Computed values

Q: What does PBEsol give for a (10-10)-oriented hexagonal-diamond germanium surface (H-passivated thin film, t = 6.9 Å)?
A: The calculated E$_{gap}$ is 0.87 eV.

Q: What does HSE06 give for tetragonal GeS2 [I-42d]?
A: The calculated E$_{gap}$ is 3.48 eV.
In the lab, GeS2 (phase not stated) shows a band gap of 3.4 eV.

Task: estimate the HSE06@PBE result for a (0001)-oriented α-quartz silicon dioxide surface [P3$_2$21] (5.4-Å-thick slab).
Answer: calculated E$_{gap}$ 5.32 eV
In the lab, bulk SiO2 (quartz, P3121) shows a band gap of 9.0 eV (approximate).

Q: What does HSE06@PBE give for Cd$_3$SeS$_2$ [Imm2]?
A: The calculated E$_{gap}$ is 1.69 eV.

Task: estimate the LDA result for Ga$_2$S$_3$ (gallium sesquisulfide) [R-3c].
Answer: calculated E$_{gap}$ 0.49 eV
When Ga2S3 (α) is measured, the optical gap is 3.42 eV (77 K).

Task: estimate the HSE06@PBE result for rock-salt rubidium fluoride [Fm-3m].
Answer: calculated E$_{gap}$ 7.56 eV
Experiment gives it a band gap of 10.5 eV (rocksalt, 80 K, direct, Γ15(3/2)-Γ1 interband threshold, optical absorption).

Task: estimate the PBE result for a (0001)-oriented CoCu$_2$ surface [P-3m1] (19.0-Å-thick slab).
Answer: calculated E$_{gap}$ 0.00 eV

Task: estimate the HSE06@PBE result for SnSSe [C2/m].
Answer: calculated E$_{gap}$ 1.36 eV
When SnSSe (alloy, P-3m1) is measured, the band gap is 1.59 eV (nanostructure, diffuse reflectance).

Q: What does RPBE+D3 give for a (100)-oriented NaAlSi surface [P4/nmm] (8.1-Å-thick slab) (remark: doubtful: the gap is so narrow that the bands may be crossed or inverted)?
A: The calculated E$_{gap}$ is 0.08 eV.
In experiments on bulk NaAlSi (P4/nmm), the band gap is 0 eV (a metal, no gap).

Task: estimate the HSE06 result for a sheet of CrBr$_3$ (chromium(III) bromide).
Answer: calculated E$_{gap}$ 3.04 eV

Q: What does r2SCAN give for InAl3Ga2N6 [P1]?
A: The calculated E$_{gap}$ is 2.84 eV.

Task: estimate the HSE06@PBE result for the (010) surface of ZrGeO4 [Cmmm] (16.7 Å film).
Answer: calculated E$_{gap}$ 2.89 eV